Calculated properties

compound; space group; system; method; remark; result; lab value
Rb2Ni3S4; Fmmm, No. 69; neutral S vacancy (V_{S}), 36-atom cell; evGW0@PBEsol; -; "calculated widest gap in the density of states around EF 1.673 eV; calculated gap between the highest occupied and lowest unoccupied levels 1.673 eV"; -
HfTi5N4O6; Cm; P substituting for N (site 1 of 4), 1 in 12; HISS; -; "calculated widest gap in the density of states around EF 2.606 eV; calculated gap between the highest occupied and lowest unoccupied levels 2.606 eV"; -
Lu2Si2O7 (lutetium pyrosilicate); P21/c, No. 14; -; DFT-r2SCAN; -; "calculated widest gap in the density of states around EF 5.495 eV; calculated gap between the highest occupied and lowest unoccupied levels 5.495 eV"; Lu2Si2O7 (C2/m): optical gap = 7.15 eV (10 K, exciton peak in synchrotron VUV luminescence excitation)
ScIn3Al4N8; C2; -; DD-r²SCANH; -; "calculated widest gap in the density of states around EF 3.556 eV; calculated gap between the highest occupied and lowest unoccupied levels 3.556 eV"; -
Na4CdAs2; R-3m, No. 166; -; DFT-r2SCAN; -; "calculated widest gap in the density of states around EF 0.848 eV; calculated gap between the highest occupied and lowest unoccupied levels 0.848 eV"; -
HfZr3S4Se4; P1, No. 1; neutral Se vacancy (V_{Se}) (site 4 of 4), 24-atom cell; HSE06+D3(BJ); doubtful: the moment doesn't fit the electron count, so bands are partly filled on this k-mesh; "calculated widest gap in the density of states around EF 0.364 eV; calculated gap between the highest occupied and lowest unoccupied levels 0.000 eV; M_tot per cell 1.5 μB; largest local spin magnetic moment μ_spin 0.226 μB"; -
Re2STe3; P-1; -; TPSSh; -; "calculated widest gap in the density of states around EF 0.821 eV; calculated gap between the highest occupied and lowest unoccupied levels 0.821 eV"; -
Al7As2Sb5; R3m, No. 160; Hg dopant on an Al site (Hg_{Al}) (site 3 of 7), 1 in 21; DFT-HSE06; doubtful: the cell isn't fully relaxed; "calculated widest gap in the density of states around EF 1.084 eV; calculated gap between the highest occupied and lowest unoccupied levels 0.000 eV"; -
MgMnVP2O8F2; P-1; neutral O vacancy (site 4 of 4), 30-atom cell; CAM-B3LYP; doubtful; calculated widest gap in the density of states around EF 2.961 eV; -
In3Ga3AlAs7; Cm, No. 8; Zn dopant on a Ga site (Zn_{Ga}) (site 2 of 3), 1 in 9; DFT-HSE06; -; "calculated widest gap in the density of states around EF 0.901 eV; calculated gap between the highest occupied and lowest unoccupied levels 0.000 eV"; -
CaMg2Ti2O7; Imm2, No. 44; neutral Ti vacancy (V_{Ti}), 24-atom cell; PBE0; doubtful; calculated widest gap in the density of states around EF 2.133 eV; -
Ag3TeSe3Br; R3m; -; DFT-HSE06; -; "calculated widest gap in the density of states around EF 1.646 eV; calculated gap between the highest occupied and lowest unoccupied levels 1.646 eV"; -
GaB2P2Sb; P3m1, No. 156; neutral native B interstitial (B_{i}), 24-atom cell; revPBE0; doubtful: a missing or small moment may come from starting with too little spin, or none; "calculated widest gap in the density of states around EF 0.406 eV; calculated gap between the highest occupied and lowest unoccupied levels 0.000 eV; M_tot per cell 0.000 μB; largest local spin magnetic moment μ_spin 0.000 μB"; -
HgZn4S2Te3; Cm; neutral S-on-Te antisite (next to 1 Hg and 3 Zn), 30-atom cell; DSH; -; "calculated widest gap in the density of states around EF 1.476 eV; calculated gap between the highest occupied and lowest unoccupied levels 1.476 eV"; -
Rb2P3; Fmmm, No. 69; neutral native Rb interstitial (Rb_{i}), 30-atom cell; DFT-HSE06; -; "calculated widest gap in the density of states around EF 0.973 eV; calculated gap between the highest occupied and lowest unoccupied levels 0.000 eV"; -
Sc2I3; C2/m, No. 12; -; HSE06+D3(BJ); -; "calculated widest gap in the density of states around EF 0.882 eV; calculated gap between the highest occupied and lowest unoccupied levels 0.882 eV"; -
AlSCl; P21/m, No. 11; neutral S-on-Cl antisite (S_{Cl}), 48-atom cell; HSE06+D3(BJ); -; "calculated widest gap in the density of states around EF 2.085 eV; calculated gap between the highest occupied and lowest unoccupied levels 1.975 eV; M_tot per cell 1 μB; largest local spin magnetic moment μ_spin 0.557 μB"; -
tetragonal cesium strontium chloride; -; Br dopant on a Cl site (Br_{Cl}) (2-fold site), 1 in 18; M05-2X; -; "calculated widest gap in the density of states around EF 8.789 eV; calculated gap between the highest occupied and lowest unoccupied levels 8.789 eV"; -
Cu2InAlTe4; I-42m, No. 121; -; AM05; -; "calculated widest gap in the density of states around EF 0.317 eV; calculated gap between the highest occupied and lowest unoccupied levels 0.317 eV"; -
Fr2TaSCl5; I4mm; -; revTPSS; -; "calculated widest gap in the density of states around EF 2.437 eV; calculated gap between the highest occupied and lowest unoccupied levels 2.437 eV"; -
ZrMo2O8 (zirconium molybdate); C2/c, No. 15; -; M06-SX; -; "calculated widest gap in the density of states around EF 4.975 eV; calculated gap between the highest occupied and lowest unoccupied levels 4.975 eV"; -
Sr2CN2ClBr; Cm, No. 8; Ga dopant on a C site (Ga_{C}), 25% Ga; vdW-DF-C09; -; "calculated widest gap in the density of states around EF 3.386 eV; calculated gap between the highest occupied and lowest unoccupied levels 0.164 eV"; -
Hf4S5Te3; Pm, No. 6; neutral S vacancy (V_{S}) (site 1 of 5), 24-atom cell; r²SCANh; -; "calculated widest gap in the density of states around EF 0.457 eV; calculated gap between the highest occupied and lowest unoccupied levels 0.457 eV"; -
B1 cadmium sulphide; -; Sb dopant on a Cd site (Sb_{Cd}), 12.5% Sb; DFT-HSE06; -; "calculated widest gap in the density of states around EF 0.434 eV; calculated gap between the highest occupied and lowest unoccupied levels 0.000 eV"; undoped CdS (wurtzite, P63mc): band gap = 2.42 eV (at Γ)
In2Ga4P3As3; P1; Sn substituting for In (next to 2 As and 2 P), 1 in 4; r²SCAN+SOC; -; "calculated widest gap in the density of states around EF 0.630 eV; calculated gap between the highest occupied and lowest unoccupied levels 0.000 eV"; -
WMo3S3Se5; P1, No. 1; neutral Se vacancy (V_{Se}) (site 1 of 5), 24-atom cell; SCAN; -; "calculated widest gap in the density of states around EF 0.279 eV; calculated gap between the highest occupied and lowest unoccupied levels 0.279 eV"; -
CsSnF2Br; Cm; neutral Li interstitial, 35-atom cell; B3PW91; -; "calculated widest gap in the density of states around EF 2.076 eV; calculated gap between the highest occupied and lowest unoccupied levels 1.901 eV; M_tot per cell 1 μB; largest local spin magnetic moment μ_spin 0.356 μB"; -
titanium dioxide(B); -; P dopant on an O site (P_{O}) (site 2 of 4), 1 in 24; DD-r²SCANH; -; "calculated widest gap in the density of states around EF 2.267 eV; calculated gap between the highest occupied and lowest unoccupied levels 2.267 eV; M_tot per cell 1 μB; largest local spin magnetic moment μ_spin 0.397 μB"; TiO2 (TiO2 (B), C2/m): band gap = 3.0 eV (n-type)
FrCuCl3; C2/c, No. 15; neutral Cl vacancy (V_{Cl}) (5-fold site), 30-atom cell; DFT (LDA); -; "calculated widest gap in the density of states around EF 2.685 eV; calculated gap between the highest occupied and lowest unoccupied levels 0.031 eV"; -
Rb3CrO8; I-42m, No. 121; Mo dopant on a Cr site (Mo_{Cr}), 1 in 4; DFT-HSE06; -; "calculated widest gap in the density of states around EF 3.109 eV; calculated gap between the highest occupied and lowest unoccupied levels 3.109 eV; M_tot per cell 4 μB; largest local spin magnetic moment μ_spin 1.240 μB"; -
Cd2Sn2P3Sb; C2, No. 5; -; HSEsol; -; "calculated widest gap in the density of states around EF 0.828 eV; calculated gap between the highest occupied and lowest unoccupied levels 0.828 eV"; -
CdI2-type tin diselenide; -; Si dopant on a Sn site (Si_{Sn}), 1 in 9; DFT-HSE06; -; "calculated widest gap in the density of states around EF 1.188 eV; calculated gap between the highest occupied and lowest unoccupied levels 1.188 eV"; undoped SnSe2 (P-3m1): band gap = 1.2 eV (300 K, optical absorption)